Computed values

crystal & symmetry & system & method & result & observed \\
\hline
Ta2WMoP4 & Cm & As substituting for P (next to 2 Mo and 4 Ta), 25% As & optB88-vdW & density of states within about 0.4 eV of the Fermi energy 0.428 states/eV per atom & - \\
Ag3AsO4 & P-43n & - & MACE-MPA-0 (machine-learned potential) & E$_{f}$ -0.75 eV atom⁻¹ & formation enthalpy -634.6 kJ/mol \\
Co1 Pd1 (11$\bar{2}$0) surface & R$\bar{3}$m, No. 166 & thickness t = 9.2 Å & DFT-PBEsol & vacuum work function 4.53 eV & - \\
B1 P1 S4 (100) surface & I$\bar{4}$, No. 82 & thickness t = 5.3 Å & PBE0@PBE & computed bandgap energy 4.10 eV & bulk B1 P1 S4 (alloy, Ibam): band gap 3.3 eV (UV-vis-NIR spectroscopy) \\
N1 Ti1 & P6$_{3}$/mmc, No. 194 & - & DFT-r2SCAN & density of states within about 0.4 eV of the Fermi energy 0.356 states/eV per atom & - \\
CrMoCN & P-6m2 & neutral N interstitial, 32-atom cell & DFT-PBE & density of states within about 0.4 eV of the Fermi energy 0.457 states/eV per atom & - \\
Ge3 O8 Ti1 & Cmmm, No. 65 & point defect $\mathrm{F_{O}}$ (site 2 of 3), 1 of 16 replaced & DFT-PBEsol & a 6.234 Å; cell parameter along the b axis 6.446 Å; unit-cell edge length c 5.904 Å; mean distance between the dopant and its 3 nearest neighbours 2.094 Å; relative change in volume per atom 1.466 % & - \\
Nb1 O6 Sr2 Ti1 & P4/mmm, No. 123 & - & DFT (LDA) & a 5.540 Å; unit-cell edge length c 3.932 Å & - \\